compound & symmetry & system & functional & remark & volume [Å³/atom] & experimental value \\
\hline
TiAlRu & Pmma & superlattice with 2/2 periodicity & r²SCAN & - & 15.0 & - \\
Zr$_{3}$Ti$_{3}$Sn$_{2}$ & P$\bar{6}$m2 & superlattice with 1/1 periodicity & GGA-PBEsol & - & 19.5 & - \\
HfZrGe$_{4}$ & C2/m & superlattice with 2/2 periodicity & r²SCAN & - & 18.0 & - \\
Ba$_{2}$SrMgSe$_{2}$S$_{2}$ & Pm & superlattice with 1/1 periodicity & GGA-PBEsol & - & 28.4 & - \\
WIr$_{5}$ & Cmmm & - & GGA-PBEsol & - & 14.3 & - \\
B2 NdCd & - & - & HISS & doubtful: the run may have ended in a false, metastable or unconverged electronic or spin state & 33.0 & - \\
Rb$_{2}$SrCaAs$_{2}$ & P$\bar{4}$m2 & - & HSE & - & 37.6 & - \\
YScAu2Cd2 & P4/mmm & 3 + 3 superlattice & PET-OMat-S (machine-learned potential) & - & 21.5 & - \\
GaNbO4 & P2/c & - & HSE & - & 10.6 & GaNbO4 (C2): volume = 12.59 Å³/atom (diffraction) \\
Nb$_{2}$Pd & I4/mcm & - & LDA & - & 16.7 & - \\
HfZrAl$_{3}$ & C2 & superlattice with 4/4 periodicity & BEEF-vdW & - & 18.4 & - \\
Sc$_{4}$IrNi$_{2}$Zn & R$\bar{3}$m & - & GGA-PBEsol & - & 16.2 & - \\
SrAuSnPb & C2/m & superlattice with 2/2 periodicity & r²SCAN & - & 29.2 & - \\
Ta$_{2}$SiGe$_{3}$ & Amm2 & - & HISS & - & 15.4 & - \\
La$_{2}$VWN$_{4}$ & Pmma & superlattice with 2/2 periodicity & GGA-PBEsol & - & 13.6 & - \\
AgAu & Pm$\bar{3}$m & superlattice with 1/1 periodicity & SG4 & - & 16.8 & - \\